Computed values

1. AlGaAsP in Pmm2, under biaxial strain of -2.4% in the (010) plane: PET-OMAD-S (machine-learned potential) average volume per atom 21 Å^3/atom
2. YScN₂ in P4/mmm, uniaxial strain ∥ [110]: +1.6%: WC average volume per atom 13 Å^3/atom
3. InGa₃AlP₅ in R3m, under biaxial strain of +0.75% in the (0001) plane: GGA-PBEsol average volume per atom 21 Å^3/atom
4. BaMnGe in P4/nmm, under biaxial strain of -1.6% in the (001) plane: CHGNet 0.3.0 (machine-learned potential) average volume per atom 30 Å^3/atom [expt.: unstrained BaMnGe (P4/nmm): volume 26.93 Å³/atom (diffraction)]
5. Al in Fm-3m, at 3 GPa: r²SCAN+D4 average volume per atom 15 Å^3/atom [expt.: Al (Fm-3m) at ambient pressure: volume 16.60 Å³/atom (diffraction)]
6. VNiSi in F4̄3m: PET-OMat-S (machine-learned potential) average volume per atom 14 Å^3/atom
7. InGaN2 in R-3m: GGA-PBEsol average volume per atom 11 Å^3/atom
8. ordered Sn₀.₂₅Si₀.₂₅Ge₀.₅ in Pmm2, at 3 GPa: GGA-PBE average volume per atom 25 Å^3/atom